| Compound | Space group | System | Functional | Remark | Result | experimental value |
|---|---|---|---|---|---|---|
| AlSe | #187 | P(Se) defect (site 2 of 2), 1 out of 16 | r2SCAN+D3(BJ) | - | energy of substitution 1.8 eV | - |
| (110) CoTi surface | #221 | 6.2 Å thin film | r²SCAN | doubtful | N(E) within ~0.2 eV of E_F 0.663 states/eV per atom | - |
| InGaB2N4 | #6 | - | r²SCAN | - | direction-averaged hole mass m_h (harmonic mean) 0.708 m₀ | - |
| (11-20) LaYAl6 surface | #187 | 16.1 Å thin film | SevenNet-l3i5 (machine-learned potential) | - | specific surface energy 0.8 J/m2 | - |
| (100) BaZnAsF surface | #129 | 4.2 Å thin film | GGA-PBEsol | - | mean nearest-neighbour (NN) spacing 2.484 angstrom; height difference between the highest and lowest nuclei in the film 2.702 angstrom; shortest interatomic contact 2.463 angstrom | - |
| Sb2Se3 | Pnma | sheet, 2 layers | HSE06@PBE | - | calculated bandgap energy 1.2 eV | bulk Sb2Se3 (Pnma): band gap = 1.2 eV (300 K) |
| (110) zinc-blende CdO surface | - | 5.5 Å thin film | RPBE+D3 | doubtful: it includes the strain energy of another functional's geometry | specific surface energy 0.9 J/m2 | CdO (Fm-3m): mean surface energy = 0.5 J/m² (rough surface enthalpy from heat of dissolution of powder, heat of solution calorimetry) |
| wurtzite GaP | P63mc | (11-20) surface, 7.6 Å film | LDA | - | specific surface energy 0.9 J/m2 | GaP (zinc-blende, F-43m): surface energy = 1.9 J/m² ((110) face) |
| (110) cubic AlSb surface | - | 6.6 Å thin film | GGA-PBEsol | doubtful: the gap is so narrow that the bands may be crossed or inverted | calculated lowest direct bandgap 0.481 eV | bulk AlSb (F-43m): smallest direct gap = 2.22 eV |
| vacancy-ordered double perovskite Cs2GeCl6 | - | Sn(Ge) defect, 1 out of 4 | GGA-PBE | - | a 10.62 angstrom; average bond length at the dopant site (6 nearest neighbors) 2.478 angstrom; volume change per atom 1.135 % | - |
| HfZrGeSiO8 | #82 | - | GGA-PBEsol | - | conduction-band effective mass 1.44 m₀ | - |
| (11-20) Al2CTe surface | #160 | 10.8 Å thin film | LDA | - | calculated bandgap energy 0.5 eV | - |